monoclinic AgAuTe in C2/m, No. 12 by DFT (r2SCAN) (remark: doubtful: it relaxed to a cell whose proportions differ from the given one's by over 8%; without LO-TO splitting) → highest optical phonon frequency at Γ 185 1/cm
orthorhombic SrScCuTe₃ in Cmcm, No. 63 by SevenNet-l3i5 (machine-learned potential) (remark: without LO-TO splitting) → highest optical phonon frequency at Γ 201 1/cm
LiNbO3-type MgTiO3 in R3c by MACE-MPA-0+D3(BJ) (machine-learned potential) (remark: without LO-TO splitting) → highest optical phonon frequency at Γ 802 1/cm; vs observed: MgTiO3 (R-3): highest zone-centre phonon = 714 cm⁻¹ (powder, 293 K, Raman spectroscopy)
tetragonal ScPd₇Ge₂ in I4/mmm, No. 139 by SevenNet-l3i5 (machine-learned potential) (remark: without LO-TO splitting) → highest optical phonon frequency at Γ 228 1/cm
FePt2Au in R-3m by DFT-PBEsol (remark: without LO-TO splitting) → highest optical phonon frequency at Γ 282 1/cm
orthorhombic WMoC in Pca2₁, No. 29 by PET-MAD-S 1.6 (machine-learned potential) (remark: without LO-TO splitting) → highest optical phonon frequency at Γ 689 1/cm
rhombohedral Sn₃PtS₈ in R3̄m, No. 166 by MACE-MPA-0+D3(BJ) (machine-learned potential) (remark: without LO-TO splitting) → highest optical phonon frequency at Γ 334 1/cm
cubic ScPtAgZn in F4̄3m, No. 216 by DFT-PBEsol (remark: without LO-TO splitting) → highest optical phonon frequency at Γ 240 1/cm
monoclinic Ga₃TeSeS in Cm, No. 8 by PET-OMAD-S+D3(BJ) (machine-learned potential) (remark: without LO-TO splitting) → highest optical phonon frequency at Γ 339 1/cm
tetragonal BeCdSe₂ in I4̄2d, No. 122 by PET-OMat-S (machine-learned potential) (remark: without LO-TO splitting) → highest optical phonon frequency at Γ 479 1/cm
tetragonal RuCo₂GeSi₂ in P4mm, No. 99 by PET-OMat-S (machine-learned potential) (remark: without LO-TO splitting) → highest optical phonon frequency at Γ 368 1/cm
ZrVS4 in Pc by SevenNet-l3i5 (machine-learned potential) (remark: doubtful: it relaxed to a cell whose proportions differ from the given one's by over 8%; without LO-TO splitting) → highest optical phonon frequency at Γ 355 1/cm
Cr4N in Fdd2 by DFT-PBEsol (remark: without LO-TO splitting) → highest optical phonon frequency at Γ 718 1/cm
tetragonal FeRh₅Ga₄ in P4/mmm, No. 123 by DFT-PBEsol (remark: without LO-TO splitting) → highest optical phonon frequency at Γ 250 1/cm
tetragonal ordered Ga₀.₂Al₀.₈N in I4/m, No. 87 by DFT-PBEsol (remark: without LO-TO splitting) → highest optical phonon frequency at Γ 686 1/cm
monoclinic LiFeSn₂O₆ in C2/c, No. 15 by PET-OMat-S (machine-learned potential) (remark: not the ground state; without LO-TO splitting) → highest optical phonon frequency at Γ 636 1/cm